C2N4O4S3 (space group C2/c) by r²SCAN+D3(BJ) (remark: doubtful) → conduction-band effective mass 3.43 m_0
CoWAs2 (space group P63/mmc) by PBEsol → volume per atom 14.6 Å3/atom
F6NbV (space group I4/mmm), +2% biaxial strain in the (110) plane, other dimensions held by MACE-MPA-0 (machine-learned potential) → strain-induced change in total energy 8.797 meV/atom, avg. in-plane stress (+ = tension) 3.818 GPa
AgAsSr (space group P63/mmc) by PET-MAD-S 1.6 (machine-learned potential) → bulk modulus 52 GPa
Au4CoMg3 (space group I4/mmm) by r²SCAN → calculated VBM–CBM gap 0.00 eV
KPH (space group P1) by CAM-B3LYP → calculated VBM–CBM gap 5.53 eV
Sc2InGaN4 (space group Imm2) by r²SCAN → total energy with respect to the Amm2-ordered phase -12.76 meV/atom
Pt3Al (space group Pm-3m), -2% biaxial strain in the (111) plane by PBEsol → volume per atom 14.1 Å3/atom
AsBa4S3 (space group Pm-3m), +3.6% biaxial strain in the (111) plane by vdW-DF-cx → electronic density of states near the Fermi level (within about 0.2 eV) 0.553 states/eV per atom
C10H22 (space group P-1), at 1 GPa by BEEF-vdW (remark: doubtful) → conduction-band effective mass 0.89 m_0
CrLi2O4Pb (space group I-42m) by LC-ωPBE (remark: without LO-TO splitting) → highest optical phonon frequency at Γ 772 cm^-1
ordered YAs0.25Sb0.75 (space group Cmmm) by LDA (remark: doubtful: it includes the strain energy of another functional's geometry) → E_form -1.31 eV/atom
AsAuO6Sr2 (space group C2/m), -1.5% biaxial strain in the (010) plane by r²SCAN → volume per atom 13.0 Å3/atom
Ru2RhNi2Ga5 (space group R-3m) by PBEsol → R at 589 nm 47.55 %, refractive index at 589 nm 2.847, extinction coefficient κ (λ = 589 nm) 2.629, refractive index at 193 nm 2.462, extinction coefficient κ (λ = 193 nm) 2.422
C14H14N4O4 (space group P-1), +3% biaxial strain in the (100) plane by HSE06+D3 → volume per atom 9.7 Å3/atom [experiment: unstrained C14H14N4O4 (P-1): volume = 9.93 Å³/atom (298 K, diffraction)]
C4H20B4Cl2N2O6 (space group P-1), at 2 GPa by LDA → calculated VBM–CBM gap 3.65 eV
Cd3Mg3S2Se4 (space group P3m1), -2% uniaxial strain along [11-20] by PET-OMAD-S (machine-learned potential) → strain-induced change in total energy 1.346 meV/atom, σ_uniaxial (tensile > 0) -0.839 GPa
Co2Ge2NiRu (space group P3m1) by PBEsol → electronic density of states near the Fermi level (within about 0.2 eV) 0.771 states/eV per atom, near-EF spin polarization -20.40 %, largest atomic spin magnetic moment 0.463 μB, MAE per atom (> 0 for easy axis) -0.005 meV/atom, K_MCA (> 0 for an easy axis) -0.072 MJ/m³, element-resolved orbital moment for the most magnetic element 0.008 μB
Au6LuY (space group Pmm2), -0.75% uniaxial strain along [001] by HSE06 → electronic density of states near the Fermi level (within about 0.2 eV) 0.299 states/eV per atom, strain-induced change in total energy 0.334 meV/atom, σ_uniaxial (tensile > 0) -0.913 GPa
C2Lu3 (space group P-3m1), on the lattice of Sc3C2 by HSEsol+SOC → calculated VBM–CBM gap 0.00 eV
PdPt3Se8 (space group R-3), +2.4% biaxial strain in the (0001) plane by HSE06 (remark: doubtful: the cells may differ in a second way, such as a distortion that only some of them made, so their differences needn't come from the stated change) → electronic density of states near the Fermi level (within about 0.4 eV) 0.435 states/eV per atom, strain-induced change in total energy 3.535 meV/atom, avg. in-plane stress (+ = tension) 1.121 GPa
CdGa4O7 (space group C2/c) by B3PW91 → calculated Eg (direct) 4.014 eV
CuGa2Sc4Zn (space group P4/mmm) by SevenNet-0 (machine-learned potential) → E_form -0.51 eV/atom
GeLa6Sb2 (space group Amm2) by LDA (VWN) → electronic density of states near the Fermi level (within about 0.2 eV) 1.158 states/eV per atom